First-principles data

We ran GGA-PBE on an O_N center (site 1 of 8) in monoclinic GeSi5N8 (Pm) (with 12.5% oxygen) and found that its theoretical largest Eg near the Fermi energy is 1.551 eV.
We ran GGA-PBEsol on monoclinic SrLaPd4As4 (C2/m) (remark: without LO-TO splitting) and found that its highest phonon wavenumber at q = 0 (without LO–TO splitting) is 229 1/cm.
We ran HSE06 on a freestanding sheet of hexagonal boron nitride (P-6m2) (4 layers thick) (remark: doubtful) and found that its ionization potential is 6.64 eV.
We ran HSE06@PBE on a freestanding sheet of rhombohedral WSSe (R3m) (2 layers thick) (remark: doubtful) and found that its electron affinity (EA) is 2.96 eV.
We ran r²SCAN on a neutral O interstitial in NaAlSi (P4/nmm) (24-atom cell) and found that its maximum host-atom displacement is 0.323 Å.
When a neutral Ca vacancy in CaFeOS (P63mc) (32-atom cell) is calculated with GGA-PBEsol (remark: not the ground state), the N(E) within ~0.4 eV of EF is 0.628 states/eV per atom, the electron spin polarization in an energy window around EF is -59.23 %, the M_tot per cell is 32.95 μ_B and the largest local spin magnetic moment μ_spin is 2.939 μ_B.
We ran LDA on a Ga_Si center (site 2 of 2) in trigonal VSiC2 (P3m1) (1 of 8 replaced) (remark: doubtful: it includes the strain energy of another functional's geometry) and found that its substitution energy E_sub is 1.55 eV.
We ran LDA on a freestanding sheet of monoclinic FeNiCl4 (C2/m) (1 layer thick) and found that its total magnetic moment per atom is 1.00 μB per atom.
When the (001) facet of orthorhombic W2MoSi6 (C222) (19.8 Å thin film) is calculated with AM05 (remark: doubtful: it includes the strain energy of another functional's geometry), the surface formation energy is 2.28 J m-2.
When the (11-20) facet of wurtzite cadmium sulphide (4.1 Å thin film) is calculated with PBE0@PBE, the theoretical minimum direct band gap is 4.026 eV. As measured, bulk CdS (P63mc) has a band gap of 2.58 eV (at 1.3 K).
We ran GGA-PBE on the (11-20) facet of rhombohedral Pb2SSe (R-3m) (8.6 Å thin film) and found that its electron affinity (EA) is 3.41 eV.
When the (110) surface of MnNi2Al (Fm-3m) (4.0 Å film) is calculated with LDA (remark: doubtful: it includes the strain energy of another functional's geometry), the surface formation energy is 2.45 J m-2.
When a neutral O vacancy in siderite (FeCO3) (R-3c) (30-atom cell) is calculated with GGA-PBEsol (remark: doubtful), the N(E) within ~0.4 eV of EF is 0.475 states/eV per atom and the electron spin polarization in an energy window around EF is -99.60 %.
We ran r²SCAN on a neutral V_Si center in orthorhombic silicon dioxide (Imma) (36 atoms/cell) and found that its M_tot per cell is 4 μ_B and its largest local spin magnetic moment μ_spin is 0.745 μ_B.
We ran PET-OMAD-S (machine-learned potential) on the (001) surface of orthorhombic PtSi (Pnma) (8.9 Å film) and found that its surface formation energy is 1.67 J m-2.
We ran GGA-PBE on NaLiNb2O6 (R3) and found that its theoretical largest Eg near the Fermi energy is 3.160 eV and its theoretical E_LUMO − E_HOMO is 3.160 eV.